Computed values

compound & space group & case & measured & method & remark & volume [Å³/atom] \\
\hline
YInN2 & P-3m1 & - & - & DFT-r2SCAN & - & 13.7 \\
Ge3 Mn3 Ru2 & #63 & - & - & DFT-PBE & - & 15.6 \\
ordered Ge$_{1.5}$Si$_{1.5}$N$_{4}$ & #146 & +0.8% (0001) biaxial strain & - & DFT (LDA) & - & 10.4 \\
N2 Ta1 Ti1 & #174 & - & - & PET-OMAD-S (machine-learned potential) & - & 10.8 \\
PbGe2S3 & P-3m1 & - & - & DFT-r2SCAN & - & 21.8 \\
Al1 La2 Lu1 O6 & #123 & - & - & DFT-r2SCAN & - & 13.0 \\
Mo1 S2 Se2 W1 & #164 & ε_[1-100] = -0.5%, uniaxial & - & GFN1-xTB (tight binding) & doubtful: it relaxed to a cell whose proportions differ from the given one's by over 8% & 18.2 \\
orthorhombic barium metatitanate & - & -0.5% (001) biaxial strain & unstrained BaTiO3 (Amm2): volume 12.87 Å³/atom (diffraction) & PET-OMAD-S (machine-learned potential) & - & 12.7 \\
Bi1 Mo2 O6 Tl1 & #25 & +3% (100) biaxial strain & - & r²SCAN+rVV10 & - & 13.5 \\
D022 tantalum trialuminide & #139 & - & volume 15.75 Å³/atom (293 K, diffraction) & PW91 & - & 16.0 \\
wurtzite boron nitride & - & +0.8% (10-10) biaxial strain & unstrained BN (F-43m): volume 5.91 Å³/atom (diffraction) & PET-OMat-S (machine-learned potential) & - & 6.1 \\
CoNi2Si2 & I4/mmm & at 3 GPa & - & MACE-MPA-0 (machine-learned potential) & - & 12.1 \\